DFT results

DFT (r2SCAN) run on Cu6TaNbSe8 (F-43m) finished: calculated band gap = 1.63 eV
HSEsol run on NaCuS (P6_3/mmc, no. 194) finished: volume = 17.4 Å³/atom
r2SCAN+rVV10 run on CsRb2As (P-3m1, no. 164) finished: formation energy = -0.44 eV/atom
r2SCAN+U run on Be4Al5Mo3O16 (Pm, no. 6) finished: magnetic moment = 0.11 μB/atom
DFT (r2SCAN) run on Sr2HfTiO6 (P2_1/c, no. 14) finished: density = 6.46 g/cm³, cohesive energy = 6.71 eV/atom
hybrid DFT (HSE06) run on defect chalcopyrite ZnIn2Se4 finished: volume = 27.8 Å³/atom [experiment: volume = 26.60 Å³/atom (diffraction)]
DFT-PBE run on LiCa3TaN4 (P-1, no. 2) finished: magnetic moment = 0.00 μB/atom
DFT (r2SCAN) run on ZrVSe4 (P2/m) finished: volume = 24.1 Å³/atom
r2SCAN+D4 run on (As4S4)2(SBr2) (P1) finished: volume = 28.1 Å³/atom
r2SCAN+rVV10 run on KHSO4 (P2_1/m, no. 11) finished: density = 2.42 g/cm³, cohesive energy = 4.23 eV/atom [experiment: KHSO4 (mercallite, Pbca): density = 2.32 g/cm³]
rev-vdW-DF2 run on ZrNF (P3m1, no. 156) finished: density = 4.50 g/cm³
hybrid DFT (HSE06) run on AlSbO3 (R-3, no. 148) finished: calculated least direct gap = 4.76 eV
DFT (r2SCAN) run on Li6Cd5Se6S2 (P-4m2, no. 115) finished: density = 4.35 g/cm³, energy above competing phases = 26 meV/atom, cohesive energy = 2.97 eV/atom
r2SCAN+U run on KCoIO6 (P312, no. 149) finished: calculated band gap = 1.80 eV
r2SCAN+D4 run on VBrOF6 (P-1, no. 2) finished: density = 3.09 g/cm³
PBEsol+DMFT at 600 K run on SrMnO3 (Pm-3m, no. 221), double counting: following, kelvin: 600 finished: magnetic ions' share of the states at the poorer edge of the gap by DMFT, taken as 0 if there is no gap or a wide band sets it = 60 %
r2SCAN+D4 run on P4S5I2 (P1, no. 1) finished: density = 2.68 g/cm³
r2SCAN+rVV10 run on MgV2Te3 (Cmc2_1, no. 36) finished: density = 5.92 g/cm³, energy above competing phases = 29 meV/atom, cohesive energy = 3.94 eV/atom
r2SCAN+rVV10 run on NaBeP (P-6m2, no. 187) finished: magnetic moment = 0.00 μB/atom
r2SCAN+U run on MgFe2F6 (C2/m, no. 12) finished: magnetic moment = 0.44 μB/atom
DFT (r2SCAN) run on cubic double perovskite Ba2LuBiO6 finished: electronic permittivity by r2SCAN = 4.56
DFT-PBE run on Ti2VIr3Ga3 (P6_3/mcm, no. 193) finished: formation energy = -0.58 eV/atom
r2SCAN+rVV10 run on Rb2AuRhCl6 (Fm-3m, no. 225) finished: formation energy = -1.34 eV/atom
spin-polarised G0W0@HSE06 run on LiMn2FeF8 (P-1), start: HSE06 finished: margin from the conduction edge up to the lowest empty d level by G0W0 from HSE06 = 0.00 eV